{"compound": "ScPt3B", "space_group": "Pm-3m, #221", "method": "GGA-PBEsol", "remark": "doubtful: the average over energy may be far from the value at the Fermi level itself, and can even change the other way", "density of states within about 0.2 eV of the Fermi energy [states/eV per atom]": 0.641}
{"compound": "Cu2FeGeSe4", "space_group": "I-42m, #121", "method": "r²SCAN", "magnetic moment per atom [μB/atom]": 0.00}
{"compound": "FeNiB", "space_group": "Fmmm, #69", "system": "-2% biaxial strain in the (010) plane", "method": "GGA-PBE", "V/N [A^3/atom]": 8.7}
{"compound": "WMo3S3Se5", "space_group": "P3m1, #156", "system": "+3% shear strain between [0001] and [1-100]", "method": "PBE+D3(BJ)", "E_strained − E_unstrained [meV atom⁻¹]": 1.182, "tangential stress [GPa]": 0.648}
{"compound": "Hg4Te3Se", "space_group": "P-43m, #215", "method": "Stillinger-Weber (force field)", "bulk modulus B [GPa]": 44}
{"compound": "GeSiN2O", "space_group": "P21, #4", "system": "-0.75% biaxial strain in the (010) plane", "method": "GGA-PBEsol", "calculated Eg (direct) [eV]": 3.932}
{"compound": "In6S7", "space_group": "P21/m, #11", "system": "at 6 GPa", "method": "PET-OMat-S (machine-learned potential)", "V/N [A^3/atom]": 21.4, "measured": "In6S7 (P21/m) at ambient pressure: volume 22.86 Å³/atom (diffraction)"}
{"compound": "IrNiGeSi", "space_group": "Pmc21", "system": "+3.6% uniaxial strain along [001]", "method": "LDA", "V/N [A^3/atom]": 13.5}